When tetragonal AgAlGeS4 (I-4, No. 82) is calculated with mBJ, the onset of the high-absorption region (α ≥ 10/μm) is 3.559 eV, the reflectance at 589 nm is 15.89 %, the optical constant n at 589 nm is 2.326, the k at 589 nm is 0.000, the optical constant n at 193 nm is 2.220 and the k at 193 nm is 1.321.
When ε-FeSi (P213) (-1.5% biaxial strain in the (110) plane) is calculated with HSE, the onset of the high-absorption region (α ≥ 10/μm) is 2.265 eV, the reflectance at 589 nm is 39.73 %, the optical constant n at 589 nm is 4.381, the k at 589 nm is 0.349, the optical constant n at 193 nm is 2.889 and the k at 193 nm is 2.176.
When Sb2TeO6 (Cmce) is calculated with r²SCAN (remark: doubtful: it relaxed to a cell whose proportions differ from the given one's by over 8%), the onset of the high-absorption region (α ≥ 10/μm) is 3.515 eV, the reflectance at 589 nm is 17.21 %, the optical constant n at 589 nm is 2.413, the k at 589 nm is 0.093, the optical constant n at 193 nm is 2.148 and the k at 193 nm is 1.288.
When orthorhombic MgInF5 (Immm, No. 71) is calculated with HSE, the onset of the high-absorption region (α ≥ 10/μm) is 7.373 eV, the reflectance at 589 nm is 2.431 %, the optical constant n at 589 nm is 1.369, the k at 589 nm is 0.000, the optical constant n at 193 nm is 1.521 and the k at 193 nm is 0.002.
When tetragonal ordered BaZr0.5Ti0.5O3 (P4/mmm, No. 123) is calculated with DD-r2SCANH, the onset of the high-absorption region (α ≥ 10/μm) is 4.753 eV, the reflectance at 589 nm is 13.59 %, the optical constant n at 589 nm is 2.168, the k at 589 nm is 0.000, the optical constant n at 193 nm is 2.059 and the k at 193 nm is 0.699.
We ran r²SCAN on tetragonal Na2AlH5 (P4/mmm, No. 123) (+1.2% biaxial strain in the (110) plane) and found that its onset of the high-absorption region (α ≥ 10/μm) is 5.352 eV, its reflectance at 589 nm is 7.533 %, its optical constant n at 589 nm is 1.757, its k at 589 nm is 0.000, its optical constant n at 193 nm is 2.538 and its k at 193 nm is 0.696.
When Bi6O8Se (R-3) is calculated with HSE, the onset of the high-absorption region (α ≥ 10/μm) is 3.288 eV, the reflectance at 589 nm is 20.59 %, the optical constant n at 589 nm is 2.662, the k at 589 nm is 0.000, the optical constant n at 193 nm is 1.931 and the k at 193 nm is 1.647.
We ran DD-r2SCANH on orthorhombic Fr3RbBrCl3 (Amm2, No. 38) and found that its onset of the high-absorption region (α ≥ 10/μm) is 8.076 eV, its reflectance at 589 nm is 4.368 %, its optical constant n at 589 nm is 1.528, its k at 589 nm is 0.000, its optical constant n at 193 nm is 1.680 and its k at 193 nm is 0.000.
We ran SCAN on CsRbO8BrCl (R3m) and found that its onset of the high-absorption region (α ≥ 10/μm) is 5.922 eV, its reflectance at 589 nm is 5.363 %, its optical constant n at 589 nm is 1.603, its k at 589 nm is 0.000, its optical constant n at 193 nm is 1.963 and its k at 193 nm is 0.499.
When hexagonal lead monotelluride (P63/mmc, No. 194) (+2% uniaxial strain along [0001], other dimensions held) is calculated with WC, the onset of the high-absorption region (α ≥ 10/μm) is 1.384 eV, the reflectance at 589 nm is 62.56 %, the optical constant n at 589 nm is 4.607, the k at 589 nm is 4.217, the optical constant n at 193 nm is 0.548 and the k at 193 nm is 1.631. Measurements on unstrained PbTe (Fm-3m) find a refractive index of 5.48 (at 18520 nm).
When orthorhombic ordered Sc0.2Al0.8N (Immm, No. 71) (-3.6% biaxial strain in the (001) plane, other dimensions held) is calculated with r²SCAN, the onset of the high-absorption region (α ≥ 10/μm) is 4.466 eV, the reflectance at 589 nm is 17.70 %, the optical constant n at 589 nm is 2.453, the k at 589 nm is 0.003, the optical constant n at 193 nm is 2.617 and the k at 193 nm is 0.634. Measurements on Sc0.2Al0.8N (wurtzite, P63mc) find a refractive index of 2.124 (film, at 1550 nm, in the basal plane, prism coupling).
We ran HSE on orthorhombic lutetium sesquioxide (Cmcm, No. 63) and found that its onset of the high-absorption region (α ≥ 10/μm) is 5.361 eV, its reflectance at 589 nm is 11.65 %, its optical constant n at 589 nm is 2.037, its k at 589 nm is 0.000, its optical constant n at 193 nm is 2.427 and its k at 193 nm is 0.260. Experiment gives Lu2O3 (Ia-3) a refractive index of 1.93 (ceramic, at 532 nm).
We ran r²SCAN on rhombohedral NaLiGeTeO6 (R3, No. 146) and found that its onset of the high-absorption region (α ≥ 10/μm) is 4.816 eV, its reflectance at 589 nm is 8.612 %, its optical constant n at 589 nm is 1.831, its k at 589 nm is 0.000, its optical constant n at 193 nm is 1.720 and its k at 193 nm is 0.308.
When SbOCl (P4/nmm) (on the lattice of SbOBr) is calculated with HSE03, the onset of the high-absorption region (α ≥ 10/μm) is 4.372 eV, the reflectance at 589 nm is 17.20 %, the optical constant n at 589 nm is 2.417, the k at 589 nm is 0.000, the optical constant n at 193 nm is 2.755 and the k at 193 nm is 2.097.
When LaBi2O4Cl (P4/mmm) (+1% biaxial strain in the (001) plane, other dimensions held) is calculated with GGA-PBEsol, the onset of the high-absorption region (α ≥ 10/μm) is 3.377 eV, the reflectance at 589 nm is 21.13 %, the optical constant n at 589 nm is 2.699, the k at 589 nm is 0.079, the optical constant n at 193 nm is 1.750 and the k at 193 nm is 1.902.
We ran r²SCAN on monoclinic AlBiO3 (C2/m, No. 12) and found that its onset of the high-absorption region (α ≥ 10/μm) is 3.732 eV, its reflectance at 589 nm is 16.54 %, its optical constant n at 589 nm is 2.371, its k at 589 nm is 0.000, its optical constant n at 193 nm is 2.005 and its k at 193 nm is 1.331.
When orthorhombic B4BiAsSb2 (Amm2, No. 38) (+1.6% biaxial strain in the (001) plane, other dimensions held) is calculated with HSE, the onset of the high-absorption region (α ≥ 10/μm) is 3.107 eV, the reflectance at 589 nm is 30.23 %, the optical constant n at 589 nm is 3.442, the k at 589 nm is 0.038, the optical constant n at 193 nm is 2.284 and the k at 193 nm is 3.147.
When monoclinic ordered Sn0.5Si2.5N4 (Pm, No. 6) (+4.5% shear strain between [010] and [001]) is calculated with r²SCAN, the onset of the high-absorption region (α ≥ 10/μm) is 4.864 eV, the reflectance at 589 nm is 12.68 %, the optical constant n at 589 nm is 2.106, the k at 589 nm is 0.000, the optical constant n at 193 nm is 2.518 and the k at 193 nm is 0.433.
When orthorhombic SrTaNO2 (Pmc21, No. 26) (+2% uniaxial strain along [010], other dimensions held) is calculated with HSE, the onset of the high-absorption region (α ≥ 10/μm) is 3.990 eV, the reflectance at 589 nm is 16.59 %, the optical constant n at 589 nm is 2.375, the k at 589 nm is 0.000, the optical constant n at 193 nm is 2.278 and the k at 193 nm is 0.959.
When monoclinic ordered In0.5Al0.5Cl3 (C2, No. 5) (+1.5% uniaxial strain along [100]) is calculated with HSE06+D3, the onset of the high-absorption region (α ≥ 10/μm) is 5.611 eV, the reflectance at 589 nm is 7.885 %, the optical constant n at 589 nm is 1.781, the k at 589 nm is 0.000, the optical constant n at 193 nm is 2.009 and the k at 193 nm is 0.378.
We ran N12 on zircon-type lutetium orthoarsenate and found that its onset of the high-absorption region (α ≥ 10/μm) is 5.436 eV, its reflectance at 589 nm is 10.26 %, its optical constant n at 589 nm is 1.943, its k at 589 nm is 0.000, its optical constant n at 193 nm is 2.373 and its k at 193 nm is 0.454.
We ran HSE on LiNbO3-type zinc metagermanate (-2.4% biaxial strain in the (11-20) plane) and found that its onset of the high-absorption region (α ≥ 10/μm) is 5.437 eV, its reflectance at 589 nm is 10.24 %, its optical constant n at 589 nm is 1.942, its k at 589 nm is 0.000, its optical constant n at 193 nm is 2.187 and its k at 193 nm is 0.261.
We ran DD-r2SCANH on orthorhombic Fr3CsBrCl3 (Amm2, No. 38) and found that its onset of the high-absorption region (α ≥ 10/μm) is 8.081 eV, its reflectance at 589 nm is 4.412 %, its optical constant n at 589 nm is 1.532, its k at 589 nm is 0.000, its optical constant n at 193 nm is 1.685 and its k at 193 nm is 0.000.
We ran r²SCAN on orthorhombic Sn2MgO3 (Pmn21, No. 31) and found that its onset of the high-absorption region (α ≥ 10/μm) is 2.083 eV, its reflectance at 589 nm is 25.24 %, its optical constant n at 589 nm is 2.924, its k at 589 nm is 0.497, its optical constant n at 193 nm is 1.742 and its k at 193 nm is 1.008.